When rhombohedral C<sub>3</sub>H<sub>12</sub>BN (R3m) is calculated with rVV10, the calculated density is 0.935 g/cc, the average nearest-neighbor distance ⟨d<sub>NN</sub>⟩ is 1.148 angstrom, the unit-cell parameter a is 8.809 angstrom, the c lattice constant is 5.781 angstrom and the mean B-site bond distance (CN = 3) is 1.221 angstrom. In experiments on C3H12BN (R3m), a = 9.079, c = 5.892 Å (single crystal, 150 K, single-crystal X-ray diffraction). We ran rev-vdW-DF2 on monoclinic ordered SbGaS<sub>0.5</sub>Se<sub>2.5</sub> (Cm) (uniaxial strain ∥ [001]: -0.75%) and found that its average volume per atom is 24.5 Å³/atom. We ran PBEsol on cubic RhMn (Pm-3m) (remark: not the ground state; doubtful: the cell's symmetry or starting geometry may have kept it from a lower structure) and found that its average volume per atom is 13.3 Å³/atom. Experimentally, it has a volume of 14.10 Å³/atom (diffraction). We ran DD-PBE0 on ZrS2 (R-3m) and found that its computed E<sub>g</sub> (direct) is 2.175 eV. When tetragonal Co<sub>3</sub>Ni (I4/mmm) (under uniaxial strain of +2% in the [110] direction, other dimensions fixed) is calculated with r2SCAN, the net magnetization is 1.54 μB/atom. We ran PBEsol on monoclinic HgSbSe<sub>2</sub>I (C2/m) and found that its average volume per atom is 28.8 Å³/atom. We ran HSE06 on LaIrCoSi2 (I-4m2) (remark: doubtful: it includes the strain energy of another functional's geometry) and found that its heat of formation is -0.92 eV/atom. When rhombohedral Ti<sub>2</sub>Ni<sub>3</sub>Cu<sub>3</sub> (R32) is calculated with MACE-MPA-0 (machine-learned potential), the bulk modulus B is 160 GPa. We ran HSE06 on trigonal Zr<sub>3</sub>Pt<sub>2</sub>NiGe<sub>3</sub> (P3m1) (+0.5% (11-20) biaxial strain) and found that its computed E<sub>g</sub> (direct) is 1.790 eV, its hole effective mass m<sub>h</sub>* harmonically averaged over directions is 0.459 m_0, its strain-induced change in total energy is 0.809 meV/atom and its average of the two in-plane principal stresses (tension taken as positive) is 1.389 GPa. When tetragonal SbOBr (P4/nmm) is calculated with r2SCAN+rVV10, the electron effective mass m* is 0.36 m_0. When rutile VO<sub>2</sub> (P4<sub>2</sub>/mnm) (under +1.2% shear between [110] and [001]) is calculated with PBEsol+DMFT, the largest local d moment surviving at long times in the paramagnet is 0.685 μ_B, the largest equal-time local magnetic moment of any d shell is 1.584 μ_B and the mass enhancement factor is 2.045. When tetragonal ordered Ba<sub>0.75</sub>Ca<sub>0.25</sub>S (P4/mmm) (fixed Ba<sub>3</sub>CaSe<sub>4</sub> cell) is calculated with HSE06, the second-order elastic constant C<sub>33</sub> is 50.57 GPa, the second-order elastic constant C<sub>44</sub> is 21.96 GPa, the VRH Poisson's ratio is 0.187, the longitudinal sound velocity v<sub>l</sub> (polycrystalline) is 3.962 km s⁻¹, the transverse acoustic velocity v<sub>T</sub> in polycrystalline form is 2.458 km s⁻¹ and the Θ<sub>D</sub> (elastic) is 248.6 K. We ran PET-OMat-S (machine-learned potential) on tetragonal CaOsCoC<sub>2</sub> (I-4m2) and found that its heat of formation is 0.08 eV/atom. When orthorhombic Ni<sub>5</sub>PtSi<sub>3</sub> (Amm2) is calculated with BLYP, the DOS near E<sub>F</sub> (about ±0.2 eV) is 0.248 states/eV per atom. When trigonal Pb<sub>5</sub>ZnS<sub>3</sub>Te<sub>3</sub> (P3m1) is calculated with HSE06, the optical absorption threshold at 10 per micron is 1.851 eV, the reflectivity R(λ = 589 nm) is 48.08 %, the RI at 589 nm is 5.321, the extinction coefficient at 589 nm is 1.021, the RI at 193 nm is 1.195 and the extinction coefficient at 193 nm is 1.852. We ran PET-OMat-S (machine-learned potential) on Ga4Al4AsPSb6 (Cm) (at 6 GPa) and found that its average volume per atom is 25.6 Å³/atom.